Formula, Space group, System, experimental value, Theory, Remark, V/N [A^3/atom]
rhombohedral Au₄BiIn, "R3, no. 146", -, -, PBEsol, -, 20.2
hexagonal tungsten trioxide, "P6/mmm, no. 191", -, volume 14.99 Å³/atom (diffraction), PBEsol, -, 15.0
tetragonal Al₂BiO₆Y, "I4̄2m, no. 121", -, -, PBEsol, -, 10.4
rhombohedral InN₅Y₄, "R3̄m, no. 166", -, -, PBEsol, -, 13.9
L12 Ni₃Pt, "Pm3̄m, no. 221", -, -, LAK, doubtful, 12.5
PtS2, P-3m1, -1% biaxial strain in the (0001) plane, unstrained PtS2 (P-3m1): volume 18.26 Å³/atom (diffraction), PBE+D3(BJ), -, 17.2
NbTaGe2, P4/mmm, -, -, LDA, -, 17.4
α-CsPbI3, Pm-3m, -, "CsPbI3 (Pnma): volume 47.46 Å³/atom (295 K, diffraction)", PET-MAD-S 1.6+D3(BJ) (machine-learned potential), -, 50.0
tetragonal Co₃Fe₂Ga, "P4/mmm, no. 123", biaxially strained by -3% in the (100) plane, -, PBEsol, -, 10.9
AgBi, Fm-3m, -, -, r2SCAN, -, 25.7
tetragonal Al₄AsP₂Sb, "P4̄2m, no. 111", -1.2% [110] uniaxial strain, -, PBE, -, 23.5
trigonal S (sulfur), "P3₂21, no. 154", pressurized to 1 GPa, S (Fddd) at ambient pressure: volume 25.32 Å³/atom (diffraction), PBE+D3(BJ), -, 21.9